Simulation summary

Ag2GaAlO4 (space group Pmma) | PBEsol (remark: doubtful) | hole mass (harmonic mean over directions): 1.551 m_e
Co2FeGa (space group P4/mmm) | r²SCAN | density of states within about 0.4 eV of the Fermi level: 0.563 states/eV per atom | spin polarisation near the Fermi level: -26.70 % | largest spin moment on one atom: 2.990 μB
luzonite-type In3GaAs4 (space group P-43m) | LC-ωPBE | theoretical smallest direct gap: 4.652 eV; vs experiment: In3GaAs4 (alloy, F-43m): band gap 0.57 eV (13 K, photoluminescence)
YCu2GeSi (space group I4mm) | PET-OMat-S (machine-learned potential) | lowest optical phonon at the zone centre (negative if imaginary): 90.74 cm⁻¹
Ti5WAu2 (space group P-4m2) | PET-OMat-S (machine-learned potential) | formation energy: -0.27 eV/atom
Ga3AlN4 (space group P3m1), -1.2% biaxial strain parallel to (0001) | DD-r2SCANH | theoretical smallest direct gap: 4.216 eV; vs experiment: Ga3AlN4 (alloy, P63mc): band gap 3.95 eV (film, 106 nm, 300 K, spectroscopic ellipsometry)
Ca4Pt2FeNiN2 (space group I4/mmm) | MS-PBEl | net magnetic moment: 0.20 μB/atom
Ge5C (space group P-3m1) | r²SCAN | lowest optical phonon at the zone centre (negative if imaginary): 45.57 cm⁻¹
SrPb2Bi (space group P4/mmm), -0.8% biaxial strain parallel to (110) | PBEsol | lattice constant a: 4.891 Å | lattice constant c: 5.066 Å | density: 9.745 g/cm³ | mean distance to the nearest neighbour: 3.433 Å | shortest distance from Sr to its first shell of neighbours: 3.433 Å | longest distance from Sr to its first shell of neighbours: 3.521 Å
SrPb5Te6 (space group C2/m) | r2SCAN+rVV10+SOC | volume: 34.6 Å³/atom
In2Ga3Al2Sb7 (space group R3m) | r²SCAN | formation energy: -0.23 eV/atom
Fr2KScBr2Cl4 (space group I4/mmm) | r²SCAN | density: 3.954 g/cm³ | mean distance to the nearest neighbour: 2.855 Å | lattice constant a: 7.772 Å | lattice constant c: 11.56 Å | mean distance from the K site to its 6 nearest neighbours: 3.046 Å